First-principles data

Calculations on triclinic Pt4PbSr4O11 (space group P-1) with DFT-r2SCAN yield a volume of 14 Å³ per atom.
With r2SCAN+rVV10, we obtain for triclinic C14H9ClN4O5S (space group P-1) a volume of 11 Å³ per atom.
With r2SCAN+rVV10, we obtain for monoclinic C6H8KNO4 (space group C2/c) a volume of 10 Å³ per atom. Measurements on it find a volume of 10.35 Å³/atom (100 K, diffraction).
Calculations on CsTl2ZrBr8 (space group P2/m) with r2SCAN+rVV10 yield a volume of 33 Å³ per atom.
Calculations on monoclinic Ca3Si2N2 (space group P21/m) with DFT-r2SCAN yield a volume of 19 Å³ per atom.
Calculations on triclinic C17H12Cl5N4Re (space group P-1) with r2SCAN+rVV10 yield a volume of 12 Å³ per atom.
With DFT-r2SCAN, we obtain for rhombohedral In4BiLiS8 (space group R3m) a volume of 24 Å³ per atom.
With DFT-r2SCAN, we obtain for rhombohedral Zr3InF15 (space group R-3c) a volume of 12 Å³ per atom.
Calculations on orthorhombic InZn5Zr6 (space group Immm) with DFT-r2SCAN yield a volume of 19 Å³ per atom.
With DFT-r2SCAN, we obtain for CaAuInGa (space group Amm2) a volume of 22 Å³ per atom.
Calculations on Ti3Mn (space group Cmcm) with DFT-r2SCAN yield a volume of 16 Å³ per atom.
Calculations on monoclinic Pt4FeNb (space group C2/m) with DFT-r2SCAN yield a volume of 15 Å³ per atom.
Calculations on monoclinic In2Pd8Hf (space group C2/m) with DFT-r2SCAN yield a volume of 16 Å³ per atom.
With r2SCAN+U, we obtain for tetragonal VMnMg30O32 (space group P4/mmm) a volume of 9 Å³ per atom.
Calculations on trigonal IrPdRbO6 (space group P312) with DFT-r2SCAN yield a volume of 16 Å³ per atom.
Calculations on tetragonal AuCu3Sc2 (space group P4mm) with DFT-r2SCAN yield a volume of 16 Å³ per atom.
With r2SCAN+U, we obtain for cubic NiPb2TeO6 (space group Fm-3m) a volume of 13 Å³ per atom.
With DFT-r2SCAN, we obtain for tetragonal Ru5TaSc2Si2 (space group P4/mbm) a volume of 15 Å³ per atom.
With r2SCAN+rVV10, we obtain for orthorhombic ZnAgTl2Br5 (space group Cmc21) a volume of 30 Å³ per atom.
With r2SCAN+rVV10, we obtain for cubic BiCa3I3 (space group Pm-3m) a volume of 37 Å³ per atom.
Calculations on trigonal RuPdBaO6 (space group P312) with DFT-r2SCAN yield a volume of 15 Å³ per atom.
Calculations on tetragonal ZnRb2CsCl5 (space group I4/mcm) with r2SCAN+rVV10 yield a volume of 30 Å³ per atom.
Calculations on monoclinic SmPr2K3Se6 (space group C2/m) with r2SCAN+rVV10 yield a volume of 31 Å³ per atom.
Calculations on monoclinic Cu2AgF4 (space group C2/c) with DFT-r2SCAN yield a volume of 12 Å³ per atom.
With DFT-r2SCAN, we obtain for orthorhombic PtSrBa4 (space group Cmcm) a volume of 55 Å³ per atom.
With r2SCAN+rVV10, we obtain for triclinic CsAs2Se4 (space group P-1) a volume of 29 Å³ per atom.
With r2SCAN+rVV10, we obtain for triclinic C8H3ClO3 (space group P-1) a volume of 12 Å³ per atom.
With DFT-r2SCAN, we obtain for Mg5Au3In (space group P63/mcm) a volume of 19 Å³ per atom.
Calculations on rhombohedral NbY6O12 (space group R-3) with DFT-r2SCAN yield a volume of 14 Å³ per atom.
With DFT-r2SCAN, we obtain for Mg7Ga (space group P-6m2) a volume of 21 Å³ per atom.
With DFT-r2SCAN, we obtain for tetragonal ZnNi7Sb2 (space group I4/mmm) a volume of 14 Å³ per atom.
Calculations on HfTi2NiCu2Al3 (space group Amm2) with DFT-r2SCAN yield a volume of 15 Å³ per atom.